{"compound": "CuHg2GaS4", "space_group": "I-4", "method": "HSE", "calculated band gap [eV]": 1.02}
{"compound": "Mg3Zn2Se2Te3", "space_group": "Imm2, #44", "system": "at the lattice parameters of Cd3Zn2Se2Te3", "method": "HSE", "calculated band gap [eV]": 2.42}
{"compound": "KLi5H4At2", "space_group": "C222", "method": "GGA-PBEsol", "calculated band gap [eV]": 3.00}
{"compound": "BaCa3Se4", "space_group": "P4/mmm, #123", "method": "DD-RSH-CAM", "calculated band gap [eV]": 3.50}
{"compound": "MoGeO2", "space_group": "C2/m, #12", "method": "HSE", "calculated band gap [eV]": 0.00}
{"compound": "RbSnInBr4Cl2", "space_group": "C2", "method": "GW (G0W0@r²SCAN)", "calculated band gap [eV]": 4.11}
{"compound": "Fr2CsK3I6", "space_group": "C2/m", "method": "r²SCAN", "calculated band gap [eV]": 4.26}
{"compound": "ZrW2AlC2", "space_group": "P63/mmc, #194", "method": "r²SCAN", "calculated band gap [eV]": 0.00}
{"compound": "SbSeBr (antimony selenobromide)", "space_group": "P3m1, #156", "system": "at the lattice parameters of SbSeCl", "method": "MGGAC", "calculated band gap [eV]": 1.14, "lab value": "unstrained SbSeBr (SbSI type, Pnma): band gap = 1.84 eV"}
{"compound": "Ga3Al2Bi3Sb2", "space_group": "C2, #5", "system": "under biaxial strain of +0.8% in the (001) plane", "method": "r²SCAN+SOC", "remark": "doubtful: so small a gap may close between the k-points", "calculated band gap [eV]": 0.02}
{"compound": "Sc4As3Te", "space_group": "Cmmm, #65", "method": "GGA-PBEsol", "calculated band gap [eV]": 0.00}
{"compound": "delafossite copper gallium oxide", "system": "under 10 GPa pressure", "method": "GGA-PBEsol", "calculated band gap [eV]": 1.17, "lab value": "CuGaO2 (R-3m) at ambient pressure: band gap = 2.55 eV (powder, optical absorption)"}
{"compound": "ZnAl2GeN4", "space_group": "I-42m", "method": "HSE", "calculated band gap [eV]": 4.25}
{"compound": "In2Al3P5", "space_group": "R3m", "method": "GW (G0W0@r²SCAN)", "calculated band gap [eV]": 2.05}
{"compound": "Sb2Te5", "space_group": "Fdd2, #43", "method": "HSE", "calculated band gap [eV]": 0.96}
{"compound": "K2HgSiSSe3", "space_group": "Cm", "method": "PBEsol+D3(BJ)", "calculated band gap [eV]": 0.50}
{"compound": "CH4", "space_group": "C2/c", "method": "HSE06+D3", "calculated band gap [eV]": 9.34}
{"compound": "P2Se", "space_group": "P21/m, #11", "system": "+1.5% biaxial strain in (001), no Poisson relaxation", "method": "revM11", "calculated band gap [eV]": 4.29}
{"compound": "B3 beryllium telluride", "system": "under biaxial strain of +0.5% in the (111) plane", "method": "HSE", "calculated band gap [eV]": 2.69, "lab value": "unstrained BeTe (F-43m): band gap = 2.8 eV"}
{"compound": "AlGaTe3", "space_group": "Cc, #9", "system": "under biaxial strain of -2% in the (100) plane", "method": "HSE12s", "calculated band gap [eV]": 1.20}
{"compound": "BaFCl", "space_group": "P-6m2, #187", "method": "GGA-PBEsol", "calculated band gap [eV]": 4.80}
{"compound": "TiSnPtS6", "space_group": "P3m1, #156", "method": "HSE06+D3(BJ)", "calculated band gap [eV]": 0.79}
{"compound": "Ba3La", "space_group": "P-6m2, #187", "system": "at the lattice parameters of Ba3Sr", "method": "HISS", "calculated band gap [eV]": 0.00}
{"compound": "chalcopyrite MgSiN2", "space_group": "I-42d", "method": "HSE", "calculated band gap [eV]": 4.79, "lab value": "MgSiN2 (Pna21): band gap = 5.6 eV (X-ray emission and absorption)"}